Calculated properties

* CaF2 (#225), optimized from an Immm cell: r²SCAN+D3(BJ) energy difference ΔE with respect to the fluorite structure 0.000 meV per atom
* K2SeI4 (#139), sheared by +1.12% between the [001] and [110] axes: r²SCAN lowest zone-centre optic mode frequency (negative when imaginary) 31.78 cm^-1, average high-frequency dielectric constant 4.077, mean long-wavelength refractive index 2.019
* MgZn2As2 (P-3m1): HSE second-order elastic constant C13 30.10 GPa, second-order elastic constant C33 124.1 GPa, second-order elastic constant C44 24.41 GPa, Poisson's ratio from the Hill-averaged bulk and shear moduli 0.280, longitudinal acoustic velocity (polycrystalline average) 4.644 km s⁻¹, speed of sound (shear waves, polycrystal) 2.567 km s⁻¹
* AuRb2I (#225): GGA-PBEsol (remark: doubtful) electron effective mass m* 0.47 m_e
* V2TiWC4 (#25): MS2 average DOS within approximately ±0.2 eV of the Fermi level 0.564 states/eV per atom
* VZrS4 (#8): rVV10 volume per atom 20 Å³ per atom
* Cs2Rb2Au2HCl (P2/m): HSE maximum zone-centre phonon frequency ω_max of the modelled cell 483.6 cm^-1, excess enthalpy over a mechanical mixture of P2/m Cs4Au2HCl and P2/m Rb4Au2HCl 3.468 meV per atom
* LaAg2In (Fm-3m): GGA-PBEsol average DOS within approximately ±0.4 eV of the Fermi level 0.460 states/eV per atom
* rocksalt SrO (#225), biaxially strained by -1.6% in the (001) plane: PET-OMat-S (machine-learned potential) volume per atom 17 Å³ per atom; vs measured: unstrained SrO (Fm-3m): volume 17.01 Å³/atom (diffraction)
* PtIr2Cu3 (P-6m2), +1.5% biaxial strain in the (0001) plane: GGA-PBEsol volume per atom 13 Å³ per atom
* A15 PtV3 (#223), biaxially strained by +1.6% in the (001) plane: MEAM (force field) strain energy Es 6.710 meV per atom, direction-averaged in-plane stress σip (positive for tension) 4.677 GPa
* Sn2Pb3MgSe6 (#156): PET-OMAD-S (machine-learned potential) volume per atom 26 Å³ per atom
* FrCs4HBr4 (I4/m), -1.5% uniaxial strain along [100]: GGA-PBEsol (remark: without LO-TO splitting) highest phonon wavenumber at q = 0 (without LO–TO splitting) 420 cm^-1
* LaNbSe4 (I41/a): TM volume per atom 28 Å³ per atom
* ordered Ga0.75Al0.25N (#121), biaxially strained by -1.2% in the (001) plane: r²SCAN (remark: without LO-TO splitting) highest phonon wavenumber at q = 0 (without LO–TO splitting) 728 cm^-1
* GaNi3CuZr (#160): GGA-PBEsol formation energy -0.4 eV per atom
* ordered Cd0.8Zn0.2S0.2Te0.8 (#160): r²SCAN lowest zone-centre optic mode frequency (negative when imaginary) 21.99 cm^-1, average κL at room temperature 3.902 W/m·K, phonon thermal conductivity perpendicular to the c-axis at room temperature 4.083 W/m·K, Tr(κL)/3 at room temperature with zero isotopic mass variance 3.960 W/m·K
* B5P2AsBi2 (C2), at 10 GPa: LC-ωPBE computed bandgap energy 5.7 eV
* HfRuIrAl (F-43m): DFT-LDA longitudinal acoustic velocity (polycrystalline average) 5.409 km s⁻¹, speed of sound (shear waves, polycrystal) 2.982 km s⁻¹, Debye temperature from elastic constants 403.5 K
* Li2CsSb (#59): GGA-PBEsol volume per atom 31 Å³ per atom
* GaAlP2 (C2/m): r²SCAN+D3(BJ) (remark: without LO-TO splitting) highest phonon wavenumber at q = 0 (without LO–TO splitting) 477 cm^-1
* NiIrW2 (#25), under uniaxial strain of +1.5% in the [100] direction: GGA-PBEsol lowest zone-centre optic mode frequency (negative when imaginary) 94.59 cm^-1
* AuCa2P (#160): GGA-PBEsol (remark: doubtful: the gap is so narrow that the bands may be inverted) harmonic mean of the directional hole effective masses 0.575 m_e
* Ga2STe2 (#44), at 2 gigapascals: HSE computed smallest direct gap 2.506 eV
* Nb3SeTe8 (#12): HSE06+D3(BJ) volume per atom 25 Å³ per atom
* Ga6P2As3Sb (#25): HSE computed bandgap energy 1.2 eV
* Co2LuGe2 (#139): r²SCAN average DOS within approximately ±0.2 eV of the Fermi level 0.470 states/eV per atom
* LuTeF (#166): r²SCAN lowest zone-centre optic mode frequency (negative when imaginary) 23.91 cm^-1
* FeSc2Mg3 (#123): MACE-MPA-0 (machine-learned potential) volume per atom 21 Å³ per atom
* NiTa3 (#123): HSE B0 210 GPa
* Cr2FeS4 (#12): GGA-PBEsol average DOS within approximately ±0.2 eV of the Fermi level 0.657 states/eV per atom
* LiTa2 (#11), at 5 gigapascals: HSE average DOS within approximately ±0.2 eV of the Fermi level 0.760 states/eV per atom